Simulation summary

tetragonal AgPtCuAl5 (P4mm) by PET-OMat-S (machine-learned potential) → K0 101 GPa
trigonal Co2NiO3 (P-3m1) by SevenNet-l3i5 (machine-learned potential) (remark: not the ground state; doubtful: it relaxed to a cell whose proportions differ from the given one's by over 8%) → K0 138 GPa
monoclinic NaLi2Y3S6 (C2/m) by HSE06 → K0 49 GPa
trigonal Al3In3Sb4As2 (P3m1) by PBEsol → K0 51 GPa
tetragonal K2TeO4 (potassium tellurate(VI)) (I4/mmm) by SevenNet-0 (machine-learned potential) → K0 63 GPa
orthorhombic CaYCo2Si (Imm2), fixed CaYCo2Ga cell by PBEsol → K0 75 GPa
TaAu5 (Cmmm) by HSE06 → K0 165 GPa
GaSb (Cmcm) by rev-vdW-DF2 → K0 45 GPa; vs experiment: GaSb (zincblende, F-43m): bulk modulus 57 GPa
K2ScTlI6 (R3) by PET-MAD-S 1.6+D3(BJ) (machine-learned potential) → K0 12 GPa
tetragonal ZrNbSi2Bi2 (P4mm) by PET-OMAD-S (machine-learned potential) → K0 111 GPa
orthorhombic HfTi2Pt4Sb4 (Ama2) by PET-OMat-S (machine-learned potential) → K0 114 GPa
NaCl-type potassium hydride by WC → K0 15 GPa; vs experiment: bulk modulus 15.6 GPa (powder, high-pressure X-ray diffraction)
monoclinic SiMnSe4 (C2/m) by r2SCAN+rVV10 → K0 36 GPa
C6F4Cl2 (P21/c) by PET-MAD-S 1.6+D3(BJ) (machine-learned potential) → K0 9 GPa
trigonal Ti3NbAl2N2 (P3m1) by PET-MAD-S 1.6 (machine-learned potential) → K0 148 GPa
NbCoNiCu (Pmmm) by HSEsol → K0 230 GPa
tetragonal ordered LiBr0.5I0.5 (P4/mmm) by PBEsol → K0 25 GPa
tetragonal La2Y2In2O (I4/mmm) by HISS → K0 65 GPa
Hf2CS MAX phase by PBEsol → K0 195 GPa
tetragonal Rb2TeO4 (rubidium tellurate) (I4/mmm) by r2SCAN → K0 66 GPa
monoclinic HfAu4Ag (C2/m) by PBEsol → K0 154 GPa
AsSeBr (P63mc) by PBEsol+D3 → K0 36 GPa
tetragonal V4AlSn (I422) by r2SCAN → K0 139 GPa
cubic ZrRuFeSn (F-43m), fixed ZrRuFeGe cell by PBEsol → K0 304 GPa